DFT results

We ran r²SCAN on Ga2B3 [C2/m] and found that its calculated bandgap is 0.00 eV. When BaAu2NbS4 [P1] is calculated with r²SCAN, the calculated bandgap is 0.00 eV. We ran r²SCAN on Lu3CuO5 [P-3c1] and found that its calculated bandgap is 2.64 eV. We ran r2SCAN+rVV10 on Ti2SeS2 [P-1] and found that its calculated bandgap is 0.00 eV. When PbY2ZrO6 [C2] is calculated with HSE, the calculated bandgap is 3.74 eV. We ran r2SCAN+rVV10 on RuNbO5 [P21/c] and found that its calculated bandgap is 0.32 eV. We ran r²SCAN on Zn2Al2O5 [P63/mmc] and found that its calculated bandgap is 1.58 eV. We ran r2SCAN+rVV10 on Mg2O(CN2) [P-4m2] and found that its calculated bandgap is 3.70 eV. When Nb4SbS8 [Pmma] is calculated with r2SCAN+rVV10, the calculated bandgap is 0.00 eV. We ran r²SCAN on lead fluoride [P41212] and found that its calculated bandgap is 4.76 eV. As measured, PbF2 (Fm-3m) has a band gap of 5.84 eV (298 K, reflectance). When Y3SnB [Pm-3m] is calculated with r2SCAN+rVV10, the calculated bandgap is 0.00 eV. When ordered TlSbTe0.25S1.75 [R3m] is calculated with G0W0 with spin-orbit coupling, the calculated bandgap is 0.86 eV. When K10MgSc8GeS20 [P2] is calculated with GW (G₀W₀@r2SCAN), the calculated bandgap is 2.55 eV. We ran r²SCAN on Zr6Nb3C2N7 [R-3m] and found that its calculated bandgap is 0.00 eV. We ran HSE on BaYAuSe3 [Cmcm] and found that its calculated bandgap is 1.94 eV. We ran HSE on ScAgSn [F-43m] and found that its calculated bandgap is 0.00 eV. When Cu3Zn3In [P21/m] is calculated with r²SCAN, the calculated bandgap is 0.00 eV. When Ba3Mn3O7 [Cc] is calculated with HSE, the calculated bandgap is 2.38 eV. When Al3OF7 [Pmn21] is calculated with r²SCAN, the calculated bandgap is 6.81 eV. When Rb2TiIr3O12 [R-3m] is calculated with HSE, the calculated bandgap is 0.64 eV. When potassium hexafluoroniobate [Fm-3m] is calculated with HSE, the calculated bandgap is 7.75 eV. When Bi2NiS5 [P-1] is calculated with r2SCAN+rVV10, the calculated bandgap is 0.00 eV. When Ba2GdRuO5N [I4mm] is calculated with HSE, the calculated bandgap is 1.48 eV. When FeInO3 [R32] is calculated with HSE, the calculated bandgap is 3.73 eV. When ZrVGe2 [Cmcm] is calculated with r²SCAN, the calculated bandgap is 0.00 eV. When Cu3Nb2N3S [P1] is calculated with r2SCAN+rVV10, the calculated bandgap is 0.00 eV. We ran r²SCAN on WSe2 [C2/m] (no spin) and found that its calculated bandgap is 0.00 eV. In the lab, WSe2 (P63/mmc) shows a band gap of 1.2 eV (indirect). We ran r2SCAN+rVV10 on YB3O6 [P1] and found that its calculated bandgap is 5.74 eV. When LaSc3InN5 [P3] is calculated with r²SCAN, the calculated bandgap is 0.00 eV. We ran HSE on Sr3SnSe4 [Pm-3m] and found that its calculated bandgap is 0.83 eV. We ran HSE on MgInAlSiS6 [P31] and found that its calculated bandgap is 3.42 eV. When SrLaMnFeO6 [R3] is calculated with r2SCAN+U, the calculated bandgap is 1.64 eV.